Calculated properties

Compound, Space group, System, Method, Result, measured
Zr8Co2FeNi, P422, -, PET-OMat-S (machine-learned potential), cell volume per atom 18.6 A^3/atom, -
CaO, P6_3/mmc, -0.75% biaxial strain in the (0001) plane, HISS, calculated VBM–CBM gap 5.71 eV, "unstrained CaO (NaCl type, Fm-3m): band gap 7.0 eV (approximate value)"
Hf3V2In, Cmmm, -, r2SCAN meta-GGA, D_calc 10.59 g cm⁻³; nearest-neighbor distance averaged over all atoms 2.881 Å; cell parameter a 4.828 Å; lattice constant b 14.31 Å; unit cell dimension c 3.416 Å; avg. NN distance at the V site (12 neighbors) 3.079 Å, -
Zr2O, P-3m1, -, HSE06 hybrid DFT, cell volume per atom 15.9 A^3/atom, -
BaPBiO6, P312, on the lattice of BaVBiO6, r²SCAN+D3(BJ)-ATM, lowest optical-branch frequency at the BZ center (negative for an imaginary mode) 86.30 cm-1, -
Nb2CuCS2, P3m1, at 5 GPa, SevenNet-0 (machine-learned potential), lowest optical-branch frequency at the BZ center (negative for an imaginary mode) 78.54 cm-1, -
Cs2CoS2F, P-3m1, +0.75% uniaxial strain along [0001], DFT (PBEsol), energy relative to the unstrained structure 0.330 meV atom⁻¹; uniaxial stress (tension positive) 0.669 GPa, -
LaVO4, Pban, -, DFT (PBEsol), K_0 132 GPa, LaVO4 (P21/c): bulk modulus 106 GPa (equation of state)